Computed values

cubic Laves phase SmRh2 was studied in revPBE, where its E_form equals -0.7 eV atom⁻¹. In the lab, SmRh2 (Fd-3m) shows a formation enthalpy of -196.5 kJ/mol, or -0.6789 eV/atom (direct synthesis calorimetry at 1273 K). AuCu3-type uranium trialuminide was studied in r2SCAN+rVV10, where its E_form equals -0.2 eV atom⁻¹. Measurements on it find a formation enthalpy of -105.5 kJ/mol (cubic, 298 K). Within r2SCAN+rVV10, corrected for spin-orbit coupling, bismuth tungsten oxide (Bi2WO6) (Pca21) is found to have an E_form of -1.8 eV atom⁻¹. Measurements on Bi2WO6 (Pca21) find a formation enthalpy of -1441 kJ/mol (oxide-melt solution calorimetry). B3 beryllium selenide was studied in DFT-PBE, where its E_form equals -0.8 eV atom⁻¹. perovskite KMgF3 (Pm-3m) was studied in DFT-r2SCAN, where its E_form equals -3.6 eV atom⁻¹. Within revPBE, Ti2GaN MAX phase is found to have an E_form of -1.1 eV atom⁻¹. chalcopyrite AgFeSe2 (I-42d) was studied in AM05, where its E_form equals -0.1 eV atom⁻¹. CdI2-type cobaltous bromide was studied in DFT-r2SCAN, where its E_form equals -0.6 eV atom⁻¹. In experiments on it, the formation enthalpy is -52.8 kcal/mol (298 K). Bi3(TeO6)(BO3) (P63) was studied in r2SCANh, where its E_form equals -1.5 eV atom⁻¹. alamosite (lead(II) metasilicate) was studied in DFT-PBE, where its E_form equals -2.2 eV atom⁻¹. Experimentally, it has a formation enthalpy of -273.83 kcal/mol, or -2.3749 eV/atom (alamosite). beta-iron monoboride (Pnma) was studied in DFT-r2SCAN, where its E_form equals -0.3 eV atom⁻¹. Measurements on it find a formation enthalpy of -71.2 kJ/mol (orthorhombic). Within DFT-r2SCAN, Na2ZnGe2Se6 (I4/mcm) is found to have an E_form of -0.7 eV atom⁻¹.